Computed values

1. hexagonal cerium gold germanide (CeAuGe) in #186, biaxially strained by -2.4% in the (11-20) plane, cell otherwise fixed: DFT (PBEsol) spin polarisation near the Fermi level 82.05 %, largest spin moment on one atom 0.772 μB, mean in-plane stress, positive in tension -5.668 GPa [experiment: unstrained CeAuGe (P63mc): ordered moment 1.05 μB (for Ce, 1.5 K, neutron powder diffraction)]
2. tetragonal iron silver oxide (FeAgO4) in #82, biaxially strained by +1.6% in the (100) plane, cell otherwise fixed: r²SCAN+rVV10 net moment 0.18 μB per atom